crystal; symmetry; system; functional; result; measured
L12 LaPd₃; -; -1.2% (001) biaxial strain; DFT-PBE; Fermi-surface average of v_F 7.319 10⁵ m/s; -
HfPtSi; F-43m; -1.2% biaxial strain in the (001) plane; GW (G₀W₀@PBE); calculated E_gap 1.66 eV; -
tantalum disilicide (TaSi₂); #180; constrained to the CrSi₂ lattice; DFT-PBEsol; "avg. NN distance r_NN 2.443 Å; average distance from the Ta site to its 10 nearest neighbors 2.499 Å"; -
4H-silver; -; initial space group P63/mmc; DFT-PBE; volume per atom 18.0 A^3/atom; volume = 18.04 Å³/atom (diffraction)